First-principles data

With r2SCAN, we obtain for SnV6O12 [R-3] a computed band gap of 0.00 eV. With r2SCAN, we obtain for Ba2SnB6O6S6 [R-3] a magnetic moment of 0.00 μB per atom. Calculations on IrVO4 [Cmcm] with HSE06 yield a volume of 12.3 Å³ per atom. Calculations on LiVO2(OH)2 [C2] with r²SCAN+rVV10 yield a formation energy of -1.93 eV per atom. Calculations on Pb2O3 (dilead trioxide) [R-3] with r²SCANh yield a computed band gap of 2.88 eV. With G0W0@r²SCAN (with r²SCAN's spin-orbit coupling added), we obtain for Rb2BeSiO4 [F-43m] a computed least direct gap by G0W0 with spin-orbit coupling of 7.92 eV and a computed excess of the least direct gap over the band gap by G0W0 with spin-orbit coupling of 0.00 eV. With DD-RSH-CAM with spin-orbit coupling, we obtain for Rb6K2Na3InAl4F24 [R-3m] a computed band gap of 7.38 eV. Calculations on MgIn8 [I4/mmm] with r²SCAN+rVV10 yield a shear modulus of 7 GPa and a Young's modulus of 20 GPa. Calculations on MnRh3Ga4 [I4/mmm] with r2SCAN yield a shear modulus of 50 GPa and a Young's modulus of 137 GPa. Calculations on CaCu2O4 [I41/a] with r²SCAN+U+rVV10 yield a computed band gap of 1.03 eV. With r²SCAN+D4, we obtain for WS2 (tungsten(IV) sulfide) [P31m] a computed band gap of 0.68 eV. In experiments on WS2 (P63/mmc), the band gap is 1.49 eV (scanning tunnelling spectroscopy). Calculations on CaFe15InSi15O48 [P1] with r²SCAN+U (remark: the magnetic order is undecided) yield a magnetic moment of 0.00 μB per atom. With r2SCAN, we obtain for CsSc3HfS6 [P21/m] a density of 3.92 g/cm³, an energy above competing phases of 58 meV/atom, a cohesive energy of 5.36 eV/atom and a states at Fermi level of 0.27 per eV per atom. With r2SCAN, we obtain for Ca2LaYGa2O8 [Pmc21] a volume of 14.7 Å³ per atom. With r²SCAN+rVV10, we obtain for LaAsS [Pnma] a shear modulus of 50 GPa and a Young's modulus of 124 GPa. With r2SCAN, we obtain for YB [Cmcm] a formation energy of -0.45 eV per atom.